Computed values

compound & symmetry & case & observed & theory & remark & theoretical E$_g$ [eV] \\
\hline
(11$\bar{2}$0) Al$_3$PAs$_2$ surface & #156 & 9.9 Å slab & - & HSEsol & - & 1.52 \\
Hg$_2$Mg$_2$SeS$_3$ & #42 & - & - & HSE06@PBE & - & 1.88 \\
M'-TaYO$_4$ & - & - & optical gap 5.1 eV (at an unstated temperature, from absorption and luminescence, on a powder) & PBE0@PBE & - & 6.65 \\
Ga$_2$In$_2$As$_3$Sb & #25 & - & - & DFT (r2SCAN) & doubtful: so small a gap may close between the k-points & 0.04 \\
SnZnO$_3$ & #12 & - & SnZnO3 (R-3): band gap 3.7 eV (powder, optical absorption) & HSE06@PBE & - & 2.97 \\
MnVO4 & Cmmm & - & - & HSEsol & - & 0.00 \\
akimotoite (MgSiO3) & R-3 & (0001) surface, 13.7 Å film & bulk MgSiO3 (enstatite, Pbca): band gap 8.8 eV (300 K, normal-incidence specular reflectance) & HSE06@PBE & - & 5.41 \\
SnGeSi$_2$O$_8$ & #5 & - & - & HSE06@PBE & - & 5.16 \\